Simulation summary

orthorhombic Si2N2O (Cmc2_1) (at 5 GPa) was studied in PBE, where its lattice constant a equals 8.867 Å, its lattice parameter b equals 5.452 Å, its lattice constant c equals 4.834 Å, its density ρ equals 2.847 g/cm^3, its mean nearest-neighbour (NN) spacing equals 1.668 Å and its minimum first-shell coordination distance d_min of N equals 1.721 Å. In experiments on Si2N2O (Cmc21), a = 8.871, b = 5.491, c = 4.85 Å (diffraction, on the paper's own axes). In experiments on Si2N2O (Cmc21) at ambient pressure, the density is 2.8 g/cm³ (theoretical (fully dense) density).
Within r²SCAN, monoclinic Cd5ZnSe6 (C2/m) is found to have a calculated smallest direct gap of 0.532 eV.
orthorhombic Sc2AlN3 (Immm) was studied in CHGNet 0.3.0 (machine-learned potential), where its bulk elastic modulus equals 167 GPa.
Within HSE06@PBE, WMo3S4Te4 (Pm) (+3% biaxial strain in the (001) plane, other dimensions held) is found to have a calculated electronic band gap of 0.9 eV.
cubic RuCo (Pm-3m) was studied in PBEsol, where its magnetic moment per atom equals 0.8 μB/atom.
zinc-blende SnC (F-43m) was studied in LDA+SOC (remark: without LO-TO splitting), where its highest phonon wavenumber at q = 0 (without LO–TO splitting) equals 566 cm^-1.
monoclinic Pd2GeSi (P2_1) was studied in PBE, where its formation energy equals -0.4 eV/atom.
cubic Nb3Sb (Pm-3n) (-3.6% biaxial strain in the (001) plane) was studied in r²SCAN, where its lowest optical phonon frequency at Γ (imaginary shown as negative) equals 110.8 cm^-1.
Within PBEsol, Mg3Sb2 (P-3m1) is found to have a formation energy of -0.4 eV/atom. As measured, Mg3Sb2 (P-3m1) has a formation enthalpy of -240 kJ/mol (298 K, thermochemical tables).
tetragonal Sr2TiNbO6 (P4/mmm) (+3% biaxial strain in the (001) plane, other dimensions held) was studied in MACE-MPA-0 (machine-learned potential), where its lowest optical phonon frequency at Γ (imaginary shown as negative) equals -104.5 cm^-1.
CaMnS2 (I41/amd) was studied in r²SCAN, where its magnetic moment per atom equals 0.0 μB/atom.
monoclinic LaYSc2O6 (Cm) (+0.75% uniaxial strain along [100]) was studied in LDA, where its calculated electronic band gap equals 3.2 eV.
orthorhombic FeCoPtNi (Pmmm) was studied in PET-OMat-S (machine-learned potential) (remark: without LO-TO splitting), where its highest phonon wavenumber at q = 0 (without LO–TO splitting) equals 239 cm^-1.
Within r²SCAN, trigonal Nb2SnO6 (P-3m1) (at 6 GPa) is found to have a lattice constant a of 3.594 Å, a lattice constant c of 8.869 Å, a density ρ of 6.702 g/cm^3, a mean nearest-neighbour (NN) spacing of 2.050 Å, a minimum first-shell coordination distance d_min of Sn of 2.357 Å and a longest Sn bond length in the first coordination shell of 2.357 Å.
Within PBE, PtTiN2 (R-3m) (at 15 GPa) is found to have an average DOS within approximately ±0.2 eV of the Fermi level of 0.672 states/eV per atom and a Fermi-surface average of vF of 3.607 10⁵ m/s.
Within PET-OMat-S (machine-learned potential), orthorhombic CoPtPdNi (Pmmm) is found to have a Hill shear modulus of 85.65 GPa, an E_Hill of 221.0 GPa, a Poisson's ratio (Hill) of 0.290, a longitudinal wave velocity of the polycrystalline aggregate of 4.706 km s⁻¹, a transverse wave speed cT in a polycrystalline solid of 2.559 km s⁻¹ and a Debye characteristic temperature from elastic data of 358.7 K.